Computed values

Task: estimate the G₀W₀@r2SCAN result for Zr5CaBa4O15 (space group P4/mmm).
Answer: G0W0 Fermi surface complexity factor for electrons 1.3, assured Nv*K* for electrons from one-shot GW 1.3 and assured G0W0 electron DOS effective mass 0.80 m_e

Task: estimate the r2SCAN result for the InCd11 (001) surface (space group Amm2).
Answer: specific surface energy 0.56 J/m^2

Q: What does DD-r2SCANH with spin-orbit coupling give for TiHf2O6 (space group Pbcn)?
A: The calculated E_gap is 5.70 eV.

Q: What does HSE06 give for MgFe2PdO6 (space group R3)?
A: The calculated direct band gap is 2.72 eV.

Task: estimate the r2SCAN result for InTcZr2 (space group P4/mmm).
Answer: electrical resistivity of a square nanowire 8 nm wide at 300 K (r2SCAN, with any SOC correction) 64.2 μΩ-cm, r2SCAN Drude scattering time τ of electrons at 300 K, including any SOC correction 23.1 fs, r2SCAN Ziman electron-phonon resistivity at 77 K, SOC-corrected where applicable 5.02 μΩ-cm, ħω_p (r2SCAN, incl. any SOC correction) 2.58 eV, relative increase in electron-phonon resistivity with temperature at 300 K in r²SCAN (spin-orbit correction included, if any) 0.361 % per K and resistivity anisotropy ρ_max/ρ_min 1.11

Q: What does HSE06 give for Cu3Mg(OH)6Cl2 (space group R-3m) (temperature: 300) (remark: without scattering by spins)?
A: The lattice thermal conductivity (LTC) along the highest-LTC direction, HSE06-BTE, 300 K is 7.38 W m-1 K-1, the κL,avg (300 K, isotopically pure, BTE, HSE06) is 6.43 W m-1 K-1, the κL along a at 300 K (HSE06, BTE) is 5.80 W m-1 K-1, the b-axis lattice thermal conductivity at 300 K (HSE06, phonon BTE) is 5.80 W m-1 K-1 and the κL,c (300 K, BTE, HSE06) is 7.38 W m-1 K-1.

Q: What does r2SCAN give for ZrGe2O6 (space group P42/mnm) (temperature: 300)?
A: The highest principal lattice thermal conductivity (LTC) at 300 K from an r2SCAN phonon BTE calculation is 10.86 W m-1 K-1, the r2SCAN-BTE orientationally averaged lattice thermal conductivity at 300 K in the isotopically pure limit is 9.87 W m-1 K-1, the four-phonon scattering rate of heat-carrying phonons normalized to their total rate at 300 K (Boltzmann equation, r2SCAN functional) is 3.7 %, the phonon mean free path at which the normalized cumulative κL reaches 0.5 (BTE with r2SCAN, T = 300 K) is 14.8 nm, the κL along a at 300 K (BTE, r2SCAN) is 9.06 W m-1 K-1 and the b-axis κl at T = 300 K obtained by solving the BTE with the r²SCAN functional is 9.06 W m-1 K-1.

Q: What does HSE06 give for β-Li3PO4 (space group Pmn21)?
A: The volume is 9.6 A^3/atom.
Experiment gives Li3PO4 (Pmn21) a volume of 9.72 Å³/atom (diffraction).

Q: What does r2SCAN+U give for RuTiSr3O7 (space group I4mm)?
A: The crystal density is 5.57 g/cc, the energy above the convex hull of competing phases is 4 meV/atom and the D(EF) is 0.11 per eV per atom.

Q: What does r2SCAN give for InY3N (space group Pm-3m)?
A: The electrical resistivity of a square nanowire 8 nm wide at 300 K (r2SCAN, with any SOC correction) is 53.5 μΩ-cm, the r2SCAN Drude scattering time τ of electrons at 300 K, including any SOC correction is 20.0 fs, the r2SCAN Ziman electron-phonon resistivity at 77 K, SOC-corrected where applicable is 3.19 μΩ-cm, the ħω_p (r2SCAN, incl. any SOC correction) is 3.14 eV, the relative increase in electron-phonon resistivity with temperature at 300 K in r²SCAN (spin-orbit correction included, if any) is 0.388 % per K and the resistivity anisotropy ρ_max/ρ_min (r2SCAN, with any spin-orbit correction) is 1.00.

Q: What does HSE06 give for HgAg2SiTe2Se2 (space group C2)?
A: The volume is 28.7 A^3/atom.

Task: estimate the r2SCAN+rVV10 result for Cd2AsI (space group Pna21).
Answer: highest principal lattice thermal conductivity (LTC) at 300 K from an r2SCAN phonon BTE calculation 0.51 W m-1 K-1

Task: estimate the Boltzmann equation in PET-MAD, on a structure that the potential relaxed and DFT didn't result for K3NaS2O6 (space group P-3m1) (temperature: 300).
Answer: ratio of coherences' conductivity κC to total lattice thermal conductivity at 300 K (Boltzmann equation, machine-learned force field) 23.19 %, Γ_4ph/Γ_total of heat-carrying modes (300 K, BTE, ML potential) 29.9 %, cutoff MFP giving half of the total lattice thermal conductivity at 300 K by the BTE with a machine-learned force field 7.3 nm, κph(300 K) along a from Boltzmann transport with a machine-learned force field 1.36 W m-1 K-1, MLIP-based phonon thermal conductivity in the b direction at 300 K from Boltzmann transport theory 1.36 W m-1 K-1 and lattice thermal conductivity κL in the c direction at 300 K from the phonon BTE with a machine learning interatomic potential 0.92 W m-1 K-1

Q: What does r2SCAN+rVV10 give for Bi2Pr3Te (space group C2/c)?
A: The volume is 34.0 A^3/atom.

Q: What does PBEsol give for LaB2C2 (space group P4/mbm)?
A: The crystal density is 5.41 g/cc, the energy above the convex hull of competing phases is -75 meV/atom and the D(EF) is 0.19 per eV per atom.

Task: estimate the r2SCAN result for Y5Sb4S (space group R-3m).
Answer: B0 68 GPa

Task: estimate the r2SCANh result for MoRb2O4 (space group C2/m).
Answer: high-frequency dielectric constant 2.56, lowest optical phonon frequency at Γ 43 1/cm and frequency of the highest optical mode at the Γ point (LO–TO splitting included) 926 1/cm

Task: estimate the HSE06 result for BeCu2GeS4 (space group I-42m).
Answer: formation enthalpy -0.61 eV per atom

Q: What does PBEsol, with HSE06's band energies give for CdTe (carriers: both)?
A: The μ_amb is 183.5 cm²/(V s).

Task: estimate the r2SCAN+rVV10, with independent particles result for BiCaBa (space group P4/nmm).
Answer: imaginary refractive index k of the film at 365 nm 2.14 and film RI at 365 nm 2.76

Task: estimate the HSE06 result for Mg5CuO6 (space group C2/m) (remark: without scattering by spins).
Answer: κL along a at 300 K (HSE06, BTE) 13.03 W m-1 K-1, b-axis lattice thermal conductivity at 300 K (HSE06, phonon BTE) 14.54 W m-1 K-1, κL,c (300 K, BTE, HSE06) 12.84 W m-1 K-1, κL,avg (300 K, isotopically pure, BTE, HSE06) 14.09 W m-1 K-1 and lattice thermal conductivity (LTC) along the highest-LTC direction, HSE06-BTE, 300 K 14.69 W m-1 K-1

Task: estimate the r2SCAN result for FeNb3Se6 (space group P6322).
Answer: volume 20.4 A^3/atom

Task: estimate the r2SCAN result for ReAgF6 (space group R-3).
Answer: formation enthalpy -2.09 eV per atom

Task: estimate the r2SCAN+rVV10 with independent particles and HSE06's gap, where absorption reaches 1 per μm result for AlIn3P4 (space group I-42m).
Answer: optical absorption edge taken at α = 1 μm⁻¹ 2.10 eV